When Ag2PbBaTe2F2 in P4mm is calculated with r2SCAN, the ΔE_f is -1.65 eV/atom.

When Al4Pt2Pd in C2/m is calculated with SevenNet-0 (machine-learned potential), the ΔE_f is -0.82 eV/atom.

When Sn2Ag2La in I4/mmm is calculated with revTPSS (remark: doubtful: it includes the strain energy of another functional's geometry), the ΔE_f is -0.49 eV/atom.

We ran PBEsol on ordered HfCuGe0.5Si0.5As in P-4m2 and found that its ΔE_f is -0.58 eV/atom.

When ordered Ti2AlSn2.5Ge0.5 in Cm is calculated with PBEsol, the ΔE_f is -0.33 eV/atom.

We ran OFR2 on Ni2RuTaO6 in R3 (remark: doubtful: it includes the strain energy of another functional's geometry) and found that its ΔE_f is -1.54 eV/atom.

When Ag2ZnSiTe3S in P1 is calculated with PBEsol+D3 (remark: doubtful: it includes the strain energy of another functional's geometry), the ΔE_f is -0.20 eV/atom.

When CoGe2 in P42/mnm is calculated with LDA (remark: doubtful: it includes the strain energy of another functional's geometry), the ΔE_f is -0.13 eV/atom.

When IrCo2PtSi4 in Pmmm is calculated with r2SCAN, the ΔE_f is -0.21 eV/atom.

When Pt3CuRh in I4mm is calculated with HSE06 (remark: doubtful: it includes the strain energy of another functional's geometry), the ΔE_f is -0.05 eV/atom.

When IrNb5 in C2/m is calculated with PBEsol, the ΔE_f is -0.25 eV/atom.

We ran r2SCAN on Pt2NpGe2 in I4/mmm (remark: not the ground state; doubtful: it relaxed to a cell whose proportions differ from the given one's by over 8%) and found that its ΔE_f is -0.72 eV/atom.

When Ta4AuC2Bi in P-6m2 is calculated with PBEsol, the ΔE_f is -0.32 eV/atom.

We ran TM on Cu2Ag3Ni2 in C2/m (remark: doubtful: it includes the strain energy of another functional's geometry) and found that its ΔE_f is 0.17 eV/atom.

When NiPdNa2H6 in P-3m1 is calculated with r2SCAN, the ΔE_f is -0.21 eV/atom.

When VGe2 in Pnma is calculated with optB88-vdW (remark: doubtful: it includes the strain energy of another functional's geometry), the ΔE_f is 0.02 eV/atom.

When AuAg2TlS2 in C2/c is calculated with r2SCAN, the ΔE_f is -0.21 eV/atom.

We ran r2SCAN on Co3IrRu3 in R3m (remark: doubtful) and found that its ΔE_f is 0.15 eV/atom.

We ran LDA on Co4P6N12S in I-43m (remark: not the ground state; doubtful: it includes the strain energy of another functional's geometry) and found that its ΔE_f is -0.56 eV/atom.

When Sn2MgSe2Te in Fmm2 is calculated with PBEsol, the ΔE_f is -0.58 eV/atom.

When Mo3Nb5 in P4/mmm is calculated with PBEsol, the ΔE_f is -0.11 eV/atom.

When ordered Sr0.8Ca0.2O in I4/m is calculated with LAK (remark: doubtful: it includes the strain energy of another functional's geometry), the ΔE_f is -3.05 eV/atom.

When Mo3VSSe7 in Pm is calculated with rev-vdW-DF2, the ΔE_f is -0.72 eV/atom.

We ran r2SCAN on Zr6N in P-31m and found that its ΔE_f is -0.60 eV/atom.

When Al2WTi2 in P4/mbm is calculated with WC (remark: doubtful: it includes the strain energy of another functional's geometry), the ΔE_f is -0.15 eV/atom.

When Ti2ScB6 in P6/mmm is calculated with r2SCAN, the ΔE_f is -1.05 eV/atom.

We ran SevenNet-l3i5 (machine-learned potential) on Bi6SeTe8 in P3m1 (remark: doubtful: it includes the strain energy of another functional's geometry) and found that its ΔE_f is -0.26 eV/atom.

When C12H4F4At2O2 in P-1 is calculated with optPBE-vdW, the ΔE_f is -0.41 eV/atom.

We ran TM on InB3AsSb3 in Amm2 and found that its ΔE_f is 0.41 eV/atom.

When SnCu2 in P63/mmc is calculated with LAK (remark: doubtful: it includes the strain energy of another functional's geometry), the ΔE_f is 0.27 eV/atom.

When Pd3Hf in Pm-3m is calculated with LDA (remark: doubtful: it includes the strain energy of another functional's geometry), the ΔE_f is -0.89 eV/atom. When Pd3Hf (P63/mmc) is measured, the formation enthalpy is -354 kJ/mol.

When Sn5PbTe6 in C2/m is calculated with HSE06 (remark: doubtful: it includes the strain energy of another functional's geometry), the ΔE_f is -0.30 eV/atom.